SnSe2 (P-3m1)
functional: r²SCAN
remark: a coarse k-mesh leaves it low
electronic permittivity: 9.8
measured: electronic permittivity = 9.4 (along c, infrared reflectivity)

GaP (F-43m)
functional: r²SCAN
remark: a coarse k-mesh leaves it low
electronic permittivity: 9.1
measured: electronic permittivity = 9.1 (cubic)

BeO (P63mc)
functional: r²SCAN
remark: a coarse k-mesh leaves it low
electronic permittivity: 2.9
measured: BeO (wurtzite, P63mc): electronic permittivity = 2.95

ZnGeAs2 (I-42d)
functional: r²SCAN
remark: a coarse k-mesh leaves it low
electronic permittivity: 12.0

Ga2O3 (C2/m)
functional: r²SCAN
remark: a coarse k-mesh leaves it low
electronic permittivity: 3.8
measured: Ga2O3 (β, C2/m): electronic permittivity = 3.57

AgAlTe2 (I-42d)
functional: r²SCAN
remark: a coarse k-mesh leaves it low
electronic permittivity: 7.3

SnTe (Fm-3m)
functional: HSE
remark: a coarse k-mesh leaves it low
electronic permittivity: 29.1
measured: electronic permittivity = 45